At the DFT-PBE level, TaTiN2 (Imm2, no. 44) shows a ΔH_f of -1.3 eV per atom.

According to DFT-PBE, rocksalt ZrN (Fm-3m, no. 225) has an elastic stiffness coefficient c44 of 122.1 GPa, a Hill-averaged Poisson ratio of 0.247, an aggregate compressional wave velocity V_P of 7.938 km/s, a transverse wave speed c_T in a polycrystalline solid of 4.602 km/s and a Debye temperature Θ_D from the average sound velocity of 661.8 K. Experiment gives it a C44 of 138 GPa (rock salt), a Poisson's ratio of 0.22 (sound velocity) and a Debye temperature of 515 K (B1, calorimetric, computed per mole of metal atoms only, low-temperature specific heat).

According to DFT-PBE, Ga3In2N5 (R-3m) has a Hill shear modulus of 94.72 GPa, a polycrystalline Young's modulus (Hill) of 242.6 GPa, an elastic stiffness coefficient c11 of 327.5 GPa, an elastic stiffness coefficient c12 of 141.8 GPa and an elastic stiffness coefficient c13 of 79.76 GPa.

At the DFT (LDA) level, GaAlN2 (P-6m2, no. 187) (remark: without LO-TO splitting) shows an ω_max(Γ) of 689 cm-1.

At the DFT (LDA) level, Mg2Zn3SeTe4 (Imm2, no. 44) shows a density of 4.972 g cm⁻³, a mean NN distance of 2.602 Å, a cell parameter a of 4.272 Å, a lattice constant b of 4.292 Å, a c lattice constant of 30.38 Å and an average distance from the Mg site to its 4 nearest neighbors of 2.691 Å.

At the DFT-PBEsol level, GaInPSb (R3m, no. 160) (uniaxial [0001] strain of +1.6%) shows a mean strain normal to the load axis of -0.315 %.

According to AM05, MgZn2O3 (P63mc) (remark: doubtful: it includes the strain energy of another functional's geometry) has an energy per atom referenced to the P3m1-ordered phase with 33% unlike pairs of 0.183 meV per atom.

According to DFT-PBEsol, Cu5NiSn2 (Amm2) (-3% biaxial strain in the (010) plane, other dimensions held) (remark: doubtful) has a strain energy per atom of 26.48 meV per atom.

At the PBE+D3(BJ) level, LiHgP (F-43m, no. 216) (ε_biax = +2% in the (111) plane) (remark: without LO-TO splitting) shows an ω_max(Γ) of 271 cm-1.

At the PW91 level, Al shows a N(E) within ~0.2 eV of E_F of 0.383 states/eV per atom.

According to DFT-PBEsol, Fe3PtNi8 (Pmmm) (+1.5% biaxial strain in the (001) plane) has a N(E) within ~0.4 eV of E_F of 0.921 states/eV per atom, a spin polarization ratio near the Fermi energy of -56.25 %, a max. atomic spin moment m_s of 2.886 Bohr magnetons, a strain energy per atom of 3.719 meV per atom and a mean in-plane stress (negative in compression) of 3.758 GPa.

At the MACE-MPA-0 (machine-learned potential) level, Cr2O3 (R-3c) (-0.75% uniaxial strain along [0001]) shows an average volume per atom of 10 Å³ per atom. As measured, unstrained Cr2O3 (R-3c) has a volume of 9.64 Å³/atom (diffraction).

At the SevenNet-l3i5 (machine-learned potential) level, HfZrTiN3 (Imm2, no. 44) (uniaxial [100] strain of -0.75%) shows a strain energy per atom of 0.617 meV per atom and an applied uniaxial stress (σ > 0 for tension) of -2.332 GPa.

At the MS2 level, NbMoSn2S8 (Pmm2, no. 25) (remark: doubtful: it includes the strain energy of another functional's geometry) shows a ΔH_f of -0.4 eV per atom.

According to PET-MAD-S 1.6 (machine-learned potential), BaAlSn (P-6m2, no. 187) (at the lattice parameters of BaAlGe) has an elastic stiffness coefficient c44 of 38.45 GPa, a Hill-averaged Poisson ratio of 0.278, an aggregate compressional wave velocity V_P of 4.689 km/s, a transverse wave speed c_T in a polycrystalline solid of 2.601 km/s and a Debye temperature Θ_D from the average sound velocity of 283.0 K.

According to DFT-PBEsol, MgVAsO6 (Cm) (+1.5% uniaxial strain along [001]) (remark: doubtful) has a hole effective mass (harmonic mean over directions) of 4.819 m_0.

According to PBE+D3(BJ), TiSn2Se6 (R-3, no. 148) (ε_biax = -1.5% in the (0001) plane) has an average volume per atom of 24 Å³ per atom.

At the DFT-PBEsol level, YLuAl2O6 (P21/c) shows a ΔH_f of -3.2 eV per atom.

According to MACE-MPA-0 (machine-learned potential), Ti3VO8 (C2/m, no. 12) (ε_biax = -0.75% in the (100) plane) has an average volume per atom of 11 Å³ per atom.

At the DFT (r2SCAN) level, Sr2FeNbO6 (P4/mmm, no. 123) (at the lattice parameters of Sr2AlNbO6) shows a total magnetic moment per atom of 0.5 μ_B/atom.

According to PBEsol+SOC, a sheet of NbSnS4 has a vacuum work function of 5.7 eV.

According to HSE06@PBE, Ga2Se3 (P61, no. 169) (at the lattice parameters of In2Se3) has a calculated electronic band gap of 1.8 eV. When unstrained Ga2Se3 (phase not stated) is measured, the band gap is 1.98 eV.

At the PW91 level, TaMo5N6 (Cm) shows a calculated electronic band gap of 0.0 eV.

According to DFT-PBE, PtCoCuAl (P4mm, no. 99) has a total magnetic moment per atom of 0.3 μ_B/atom.